Calculated properties

rhombohedral Sb<sub>2</sub>Se<sub>2</sub>Te (R-3m), -1% [11-20] uniaxial strain by PET-OMat-S+D3(BJ) (machine-learned potential) => average volume per atom 28 Å^3/atom [lab value: unstrained Sb2Se2Te (R3m): volume = 28.79 Å³/atom (diffraction)]
tetragonal Rh<sub>2</sub>LiSi<sub>2</sub> (P4/mbm) by PBEsol (remark: doubtful) => room-temperature resistivity 22 uOhm cm